| crystal | space group | case | method | remark | result | expt. |
|---|---|---|---|---|---|---|
| monoclinic Al3As3N8 | Pm, monoclinic | - | SevenNet-l3i5 (machine-learned potential) | - | compression modulus 156 GPa | - |
| dhcp aluminum | - | +3% equibiaxial strain in (0001) | DFT (PBEsol) | - | DOS within ~0.2 eV of EF 0.421 states/eV per atom; avg. Fermi velocity vF 12.72 10⁵ m/s; E(ε) − E(0) 13.24 meV atom⁻¹; direction-averaged in-plane stress σip (positive for tension) 3.178 GPa | - |
| orthorhombic Ge2N2O | Cmc2_1, orthorhombic | - | DFT (PBE) | - | frequency of the lowest Γ-point optical mode (negative values denote imaginary frequencies) 136.2 1/cm; average electronic part of the relative permittivity 4.145; n_avg (long-wavelength limit, mean over directions) 2.036 | Ge2N2O (phase not stated): refractive index = 1.8 (film, GeO2 layer nitrided by long ammonia anneal) |
| rhombohedral ZnPb4Se4S4 | R3m, rhombohedral | - | PET-OMAD-S (machine-learned potential) | without LO-TO splitting | highest-frequency Γ mode without LO–TO splitting 294 1/cm | - |
| rock-salt rubidium bromide | Fm-3m, cubic | pressurized to 0.5 GPa | DFT-LDA | - | atomic volume 36.2 A^3/atom | RbBr (Fm-3m) at ambient pressure: volume = 40.65 Å³/atom (diffraction) |
| monoclinic Al2GeSiO7 | Cm, monoclinic | - | r2SCAN meta-GGA | - | mean distance d_avg of the 6 nearest atoms from the Al site 2.048 Å | - |
| L12 TiPt3 | - | - | r2SCAN meta-GGA | - | avg. Fermi velocity vF 2.925 10⁵ m/s | - |
| monoclinic Hf2GeSiO8 | Pm, monoclinic | - | DFT (PBEsol) | - | harmonic average of the effective mass of holes over crystal directions 1.746 mₑ | - |